CaPb2TeO6 (space group Fm-3m) | SevenNet-l3i5 (machine-learned potential) | V/N 14.7 Å³ per atom
PbSbCl (space group P3m1) | DFT-PBEsol | V/N 31.2 Å³ per atom
CoNi3Si8 (space group Cmmm), +3% uniaxial strain along [010] | PET-MAD-S 1.6 (machine-learned potential) | V/N 12.9 Å³ per atom
VSi5C6 (space group P3m1), spins alternating (10-10) planes | DFT-PBEsol | V/N 10.5 Å³ per atom
GeSi4C5 (space group I-4m2) | PET-OMat-S (machine-learned potential) | V/N 10.8 Å³ per atom
NaNbO3 (space group R3c), +2.4% biaxial strain in the (0001) plane | PET-OMat-S (machine-learned potential) | V/N 13.0 Å³ per atom [experiment: unstrained NaNbO3 (R3c): volume = 11.93 Å³/atom (84 K, diffraction)]
BiCl3 (space group Pm-3m), +2% biaxial strain in the (001) plane | PET-MAD-S 1.6 (machine-learned potential) | V/N 40.8 Å³ per atom [experiment: unstrained BiCl3 (Pna21): volume = 27.58 Å³/atom (diffraction)]
cotunnite-type CaH2 (space group Pnma) | DFT-PBEsol | V/N 11.4 Å³ per atom [experiment: volume = 12.25 Å³/atom (150 K, diffraction)]
Al2WMo (space group C2/m), -1% biaxial strain in the (001) plane | DFT-PBEsol | V/N 14.8 Å³ per atom
SnZn3Hf4O12 (space group Im-3), +2.4% uniaxial strain along [110] | DFT-PBEsol | V/N 11.9 Å³ per atom
La3CrSnO8 (space group Cmcm) | PBE+U | V/N 16.1 Å³ per atom
LaYAlScO6 (space group R3) | MACE-MPA-0 (machine-learned potential) | V/N 14.3 Å³ per atom
CaNi2B2O7 (space group R-3c) | PBE+U | V/N 13.9 Å³ per atom
YLiS2O8 (space group Amm2) | DFT (LDA) | V/N 11.2 Å³ per atom
MgS (space group P63mc) | MACE-MPA-0 (machine-learned potential) | V/N 23.2 Å³ per atom [experiment: MgS (Fm-3m): volume = 17.61 Å³/atom (diffraction)]
EuY2Ni9Ga6 (space group P6/mmm) | PBE+U | V/N 15.3 Å³ per atom
wurtzite CuCl, -2% uniaxial strain along [11-20] | DFT-PBE | V/N 19.9 Å³ per atom [experiment: unstrained CuCl (P63mc): volume = 21.25 Å³/atom (diffraction)]
AuAlTeSe (space group Pmm2) | r2SCAN+D3(BJ) | V/N 24.8 Å³ per atom
PbFe2SnO6 (space group R3) | DFT-PBE | V/N 12.4 Å³ per atom
zinc-blende GaBi | DFT-PBEsol | V/N 31.7 Å³ per atom
Be3Cu (space group C2/m), -2% biaxial strain in the (010) plane | PET-OMat-S (machine-learned potential) | V/N 8.7 Å³ per atom
Hf2ZrTiS2Se6 (space group Cm), -0.75% biaxial strain in the (100) plane | rev-vdW-DF2 | V/N 23.2 Å³ per atom
Pb2Hg2SeTe3 (space group Cm), +2.4% uniaxial strain along [010] | SevenNet-0 (machine-learned potential) | V/N 36.0 Å³ per atom
SbGa3Al2N6 (space group P3m1) | DFT-PBEsol | V/N 11.9 Å³ per atom
α-LiFeO2-type LiInO2, -3% biaxial strain in the (001) plane | r2SCAN+rVV10 | V/N 10.7 Å³ per atom
SbIn2Bi3 (space group P-6m2) | DFT-PBE | V/N 32.4 Å³ per atom
Ta3W2C5 (space group R-3m), at 6 GPa | MACE-MPA-0 (machine-learned potential) | V/N 10.7 Å³ per atom
CoIr3 (space group Pmmm) | DFT-PBE | V/N 13.7 Å³ per atom
PdNiGe (space group P4/nmm) | DFT-PBE | V/N 13.9 Å³ per atom
fluorite TiO2 | DFT-PBE | V/N 9.4 Å³ per atom [experiment: TiO2 (P42/mnm): volume = 10.38 Å³/atom (diffraction)]
β-TaRu | AM05 | V/N 15.5 Å³ per atom [experiment: volume = 16.19 Å³/atom (diffraction)]
HfZrO4 (space group Pc), -0.5% biaxial strain in the (001) plane | PET-MAD-S 1.6 (machine-learned potential) | V/N 11.2 Å³ per atom